With vdW-DF-cx, we obtain for layered perovskite Sr2RuO4 (I4/mmm) a shear modulus (isotropic average) of 67.8 GPa, an orientation-averaged Young's modulus of 177 GPa, an effective isotropic Poisson ratio of 0.303, a C$_{11}$ of 257 GPa, a C$_{12}$ of 143 GPa and a C$_{13}$ of 75.0 GPa. As measured, it has a shear modulus of 66.8 GPa (a Voigt average, at room temperature, from the elastic constants, on a single crystal), a C11 of 232 GPa (single crystal, 300 K, resonant ultrasound spectroscopy), a C12 of 106 GPa (single crystal, 300 K, resonant ultrasound spectroscopy) and a C13 of 85 GPa (tetragonal layered perovskite, single crystal, 4 K, resonant ultrasound spectroscopy). Calculations on rhombohedral perovskite CsGeBr$_{3}$ with r2SCAN0 yield a cell parameter a of 7.968 Å and a c-axis length of 10.175 Å. In experiments on it, a = 7.899, c = 9.998 Å (powder X-ray diffraction). With BEEF-vdW, we obtain for zinc-blende CdTe (F-43m) a shear modulus (isotropic average) of 12.2 GPa, an orientation-averaged Young's modulus of 32.5 GPa, an effective isotropic Poisson ratio of 0.332, a C$_{11}$ of 42.2 GPa, a C$_{12}$ of 27.1 GPa and a C$_{13}$ of 27.1 GPa. Measurements on it find a shear modulus of 14 GPa (polycrystal, 298 K), a Young's modulus of 38.4 GPa, a Poisson's ratio of 0.41 (zincblende), a C11 of 53.3 GPa (single crystal, 293 K, ultrasonic) and a C12 of 36.81 GPa (zincblende, 298 K). With HSEsol, we obtain for Na2SO3 (P-3) a cell parameter a of 5.421 Å and a c-axis length of 6.047 Å. In the lab, Na2SO3 (P-3) shows a = 5.44, c = 6.13 Å (G3_2).